First-principles data

compound, symmetry, case, functional, remark, result, expt.
monoclinic In4PtPd3, "Pm, no. 6", -, PET-MAD-S 1.6 (machine-learned potential), -, bulk modulus 107 GPa, -
tetragonal ZnIr3, "I4/mmm, no. 139", -, r2SCAN meta-GGA, -, resistivity from phonons at 300 K (in the basal plane) 7.914 μΩ cm; resistivity from phonons at 300 K (along c) 14.76 μΩ cm; electron-phonon coupling constant λ 0.226; electrons' mean free path at 300 K 11.90 nm, -
hexagonal CdCuAs, "P63mc, no. 186", -, HSE06 hybrid DFT, -, elastic constant C33 96.39 GPa; elastic constant C44 12.20 GPa; Poisson's ratio (Hill average) 0.337; longitudinal speed of sound in a polycrystal 3.796 km/s; transverse speed of sound in a polycrystal 1.883 km/s; elastic Debye temperature 227.9 K, -
trigonal ordered Cd0.875Hg0.125S, "P3m1, no. 156", -, Stillinger-Weber (force field), without LO-TO splitting, highest zone-center phonon 382 cm-1, -
orthorhombic Mo9Ti2Ta, "Immm, no. 71", -, PET-OMat-S (machine-learned potential), -, shear modulus (Hill average) 77.50 GPa; Young's modulus (Hill average) 208.1 GPa; highest zone-centre vibration of the computed cell 278.9 cm⁻¹; energy of mixing from TiMo3 and TaMo3 in the Immm structure -2.472 meV/atom; Poisson's ratio (Hill average) 0.343; longitudinal speed of sound in a polycrystal 5.719 km/s, -
orthorhombic cyanogen, "Pbca, no. 61", -, HSE06+D3, -, lowest optical phonon at the zone centre (negative if imaginary) 39.09 cm⁻¹, -
tetragonal GaAgPt2, "I4/mmm, no. 139", -, PET-OMat-S (machine-learned potential), -, volume 15.8 Å³/atom, -
alpha-AuO2F6, -, under 4 GPa, r2SCAN+D3(BJ)-ATM, -, volume 11.5 Å³/atom, AuO2F6 (P-1) at ambient pressure: volume 13.06 Å³/atom (diffraction)
tetragonal LaSi2NbO8, "I-4m2, no. 119", in the YSi2NbO8 lattice, DD-r2SCANH, -, calculated band gap 4.62 eV, -
hexagonal Ti5Al, "P-6m2, no. 187", under 10 GPa, HSE06 hybrid DFT, -, calculated band gap 0.00 eV, -
rhombohedral Ti2CO, "R3m, no. 160", -, HSE12, -, calculated band gap 0.00 eV, -
cubic GaZnCoAg, "F-43m, no. 216", -, HSE06 hybrid DFT, -, lowest optical phonon at the zone centre (negative if imaginary) 135.6 cm⁻¹, -
orthorhombic CuRu2W, "Ama2, no. 40", -, MACE-MPA-0 (machine-learned potential), -, shear modulus (Hill average) 88.72 GPa; Young's modulus (Hill average) 241.3 GPa; Poisson's ratio (Hill average) 0.360; longitudinal speed of sound in a polycrystal 5.503 km/s; transverse speed of sound in a polycrystal 2.573 km/s; elastic Debye temperature 358.5 K, -
CaAgP, P63/mmc, -, DFT (PBEsol), -, volume 20.2 Å³/atom, CaAgP (P-62m): volume 19.93 Å³/atom (diffraction)
tetragonal sodium aluminate, "I-42d, no. 122", in the NaGaO2 lattice, HISS, -, calculated band gap 6.50 eV, -
tetragonal vanadium diantimonide, "I4/mcm, no. 140", -3% biaxial strain parallel to (110), r2SCAN+D3(BJ), -, volume 18.8 Å³/atom, "unstrained VSb2 (I4/mcm): volume 20.18 Å³/atom (293 K, diffraction)"